Computed values

crystal & space group & system & measured & functional & remark & top zone-centre optical mode [cm⁻¹] \\
\hline
NaLiSn$_2$I$_6$ & R3, no. 146 & - & - & HSE06 & without LO-TO splitting & 175 \\
NaAuTe & P6$_3$mc, no. 186 & - & - & PET-MAD-S 1.6 (machine-learned potential) & doubtful; without LO-TO splitting & 142 \\
Fr$_2$WOCl$_5$ & I4mm, no. 107 & +2% (001) biaxial strain & - & PBEsol & doubtful: the cell may not be fully relaxed; without LO-TO splitting & 953 \\
V8SiGe3 & P422 & - & - & r²SCAN & without LO-TO splitting & 425 \\
Ti$_3$TaN$_2$ & Imm2, no. 44 & - & - & PBEsol & without LO-TO splitting & 667 \\
bismuth trisulfide & R$\bar{3}$c, no. 167 & +1.6% strain applied along the [0001] axis & - & HSE06 & without LO-TO splitting & 295 \\
NbRuRhAl & I$\bar{4}$m2, no. 119 & constrained to the NbRuNiAl lattice & - & SevenNet-l3i5 (machine-learned potential) & without LO-TO splitting & 316 \\
zinc blende cadmium(II) sulfide & - & - & CdS (F-43m): highest zone-centre phonon = 246 cm⁻¹ (film, 4.1 nm, 100 K, in situ resonant Raman) & PBEsol+D3(BJ) & without LO-TO splitting & 246 \\
CaZnO$_2$ & R$\bar{3}$m, no. 166 & - & - & rigid-ion Morse (force field) & doubtful: it relaxed to a cell whose proportions differ from the given one's by over 8%; without LO-TO splitting & 813 \\
Ca$_2$OS & R$\bar{3}$m, no. 166 & - & - & PET-OMat-S (machine-learned potential) & without LO-TO splitting & 340 \\
HfZrTa2Si2 & I4mm & - & - & r²SCAN & without LO-TO splitting & 361 \\
Ca2In2S5 & P-3m1 & -0.8% biaxial strain in the (0001) plane & - & vdW-DF2 & without LO-TO splitting & 373 \\
In$_2$GaNSb$_2$ & P3m1, no. 156 & - & - & PET-OMat-S (machine-learned potential) & without LO-TO splitting & 470 \\
CaRuCdH6 & Cm & - & - & r²SCAN & without LO-TO splitting & 1926 \\
Cs$_2$LiGaF$_6$ & Fm$\bar{3}$m, no. 225 & - & - & PBEsol & without LO-TO splitting & 463 \\
Pt$_5$Pd & Cmmm, no. 65 & - & - & EAM (force field) & without LO-TO splitting & 178 \\
Sc$_2$MnAuC & P4/mmm, no. 123 & at 2 GPa & - & r²SCAN & not the ground state; without LO-TO splitting & 658 \\
K$_2$TiRuO$_6$ & Fm$\bar{3}$m, no. 225 & - & - & PBEsol & without LO-TO splitting & 805 \\
KLiTlSb & R3m & - & - & PBEsol & without LO-TO splitting & 357 \\
AlNbO4 & F-43m & - & - & PET-OMat-S (machine-learned potential) & without LO-TO splitting & 1015 \\
Be$_4$IrAl & F$\bar{4}$3m, no. 216 & - & - & PBEsol & without LO-TO splitting & 804 \\
In$_7$P$_4$Sb$_3$ & R3m, no. 160 & - & - & PBEsol & without LO-TO splitting & 310 \\
TiSn3C4 & P3m1 & - & - & PET-OMAD-S (machine-learned potential) & without LO-TO splitting & 707 \\
scandium orthotantalate & C2/c, no. 15 & - & - & PET-OMat-S+D3(BJ) (machine-learned potential) & without LO-TO splitting & 805 \\
Ta$_2$V & P4/nmm, no. 129 & constrained to the Ta$_2$Mo lattice & - & PET-OMat-S (machine-learned potential) & without LO-TO splitting & 191 \\
Mo$_2$WAl & P4/mmm, no. 123 & - & - & PBEsol & without LO-TO splitting & 339 \\
SnTi$_2$Te$_6$ & P$\bar{3}$1m, no. 162 & - & - & HSE06+D3(BJ) & without LO-TO splitting & 280 \\
Ir2Ni2GeSi & P4mm & - & - & r²SCAN & without LO-TO splitting & 437 \\
K$_2$HOCl & P2$_1$/m, no. 11 & +2% [001] uniaxial strain, lateral dimensions fixed & - & PBEsol & without LO-TO splitting & 3646 \\
Hf$_4$InAl & P$\bar{6}$m2, no. 187 & - & - & HSE12 & without LO-TO splitting & 275 \\
LaPt3Al2 & P6/mmm & +4.5% shear strain between [0001] and [11-20] & - & PBEsol & without LO-TO splitting & 384 \\
ScZrCu4Ga2 & P-6m2 & - & - & PBEsol & without LO-TO splitting & 251 \\